Computed values

- AlHg2KS4 (I222): r2SCAN0 computed VBM–CBM gap 3.5 eV
- Zn2Cd2SeS3 (P1): HSE computed VBM–CBM gap 2.2 eV
- 1T-TaSe2, -2% uniaxial deformation along [1-100]: HSE06+D3(BJ) computed VBM–CBM gap 0.0 eV; vs observed: unstrained TaSe2 (P63/mmc): band gap = 0 eV (a metal, no gap)
- C54 Al2Ru: rMGGAC computed VBM–CBM gap 0.5 eV; vs observed: band gap = 0.3 eV (polycrystal, 95% dense, Arrhenius fit of resistivity above 500 K)
- Hf2YN3 (P-3m1), +1% uniaxial deformation along [0001]: r2SCAN+D3(BJ)-ATM computed VBM–CBM gap 0.0 eV
- CuNiO2 (C2/m), -1% biaxial strain in the (001) plane: r²SCAN (remark: doubtful) computed VBM–CBM gap 0.3 eV; vs observed: CuNiO2 (phase not stated): band gap = 2.4 eV (sol-gel film on p-Si)
- Zn3MnTe4 (P-42m): HISS computed VBM–CBM gap 2.6 eV
- NiCaC2 (Amm2): revTPSS computed VBM–CBM gap 0.0 eV
- chalcopyrite AlAgSe2 (I-42d): rev-vdW-DF2 computed VBM–CBM gap 1.2 eV; vs observed: band gap = 2.55 eV
- CdInBiTe (R3m): r2SCAN0 (remark: doubtful: the k-mesh, or the interpolation on it, may be too coarse) computed VBM–CBM gap 0.4 eV
- Cu2Pt3Ni3Co4 (I4/mmm): r²SCAN computed VBM–CBM gap 0.0 eV
- rhombohedral WS2, (0001)-plane biaxial strain: +2.4%, cell clamped out of plane: GFN1-xTB (tight binding) (remark: doubtful: it relaxed to a cell whose proportions differ from the given one's by over 8%) computed VBM–CBM gap 1.3 eV; vs observed: unstrained WS2 (3R, R3m): optical gap = 2.07 eV
- Sn6Si3Ge (R3m), at a pressure of 6 GPa: r2SCAN+SOC computed VBM–CBM gap 0.0 eV
- SrCsBr3 (Pnma): HSE computed VBM–CBM gap 5.5 eV
- Ga4PAsSb2 (P-4m2), on the lattice of In4PAsSb2: HISS+SOC (remark: doubtful: the k-points may have missed a band edge, or a crossing of bands) computed VBM–CBM gap 0.1 eV
- YCuSnS3 (P21/m): mTASK computed VBM–CBM gap 1.9 eV
- Be2MgS3 (Cc): HSE computed VBM–CBM gap 4.1 eV
- SnGaAg (Fmmm), at the lattice parameters of CuGaSn: HSE computed VBM–CBM gap 0.0 eV
- Pd3ScMg2 (P4/mmm): sX-LDA computed VBM–CBM gap 0.0 eV
- Y2Ba2O5 (C2/m): r2SCAN+SOC computed VBM–CBM gap 3.4 eV
- BiGaO4 (Cmmm), strained +6.75% in shear between [100] and [001]: SCAN computed VBM–CBM gap 0.0 eV
- Y3In3Bi2O14 (C2): HSE computed VBM–CBM gap 2.4 eV
- TaTiLaO6 (P-31c), (0001)-plane biaxial strain: -0.5%: GGA-PBEsol computed VBM–CBM gap 3.5 eV
- CoKSe2 (R-3m): HSE computed VBM–CBM gap 1.5 eV
- CaAg (Cmcm), on the lattice of YAg: GGA-PBEsol computed VBM–CBM gap 0.0 eV
- YSeI (Pmmn): DD-r2SCANH computed VBM–CBM gap 3.9 eV
- C4F12P2 (P-1): DFT-LDA computed VBM–CBM gap 3.9 eV
- Y2In3Ga3N8 (P3m1): mTASK computed VBM–CBM gap 1.4 eV
- AlPdRhZr (I-4m2): HSE computed VBM–CBM gap 0.0 eV
- Hf2GaC (R3m): r2SCAN+SOC computed VBM–CBM gap 0.0 eV
- Hf3ZrC2N2 (P-6m2): HSE computed VBM–CBM gap 0.0 eV
- Zn4SSeTe2 (I-42m): HSE computed VBM–CBM gap 1.9 eV